First-principles data

Compound, Space group, System, Theory, Result, expt.
Cd3ZnSTe3, R3m, -, r2SCAN+D4+SOC, calculated lowest direct bandgap 0.467 eV, -
trigonal Al6P2AsSb3, "P3m1, No. 156", +1.5% (11-20) biaxial strain, vdW-DF3-opt2, calculated lowest direct bandgap 0.172 eV, -
N, C2/c, -2% uniaxial strain along [001], revPBE0, calculated lowest direct bandgap 10.54 eV, "N2 (Pa-3): optical gap = 8.5 eV (film, 6 K, VUV absorption)"
trigonal MgZn2N2, "P-3m1, No. 164", +2% (0001) biaxial strain, sX-LDA, calculated lowest direct bandgap 1.125 eV, -
rhombohedral Ba2AgAs, "R-3m, No. 166", -, DD-RSH-CAM, calculated lowest direct bandgap 1.268 eV, -
rhombohedral SrAl2TiO6, "R-3, No. 148", lattice fixed to that of BaAl2TiO6, DD-r2SCANH, calculated lowest direct bandgap 6.734 eV, -
BeHg2ZnTe4, R3m, -1.2% biaxial strain in the (10-10) plane, DFT-HSE06, calculated lowest direct bandgap 0.852 eV; strain-induced change in total energy 2.276 meV per atom; mean in-plane stress σ∥ (positive = tensile) -1.006 GPa, -
monoclinic Ba2Ag5LaSe5S, "Cm, No. 8", "+1% biaxial strain in (010), no Poisson relaxation", r2SCAN+D3(BJ)+SOC, calculated lowest direct bandgap 1.566 eV, -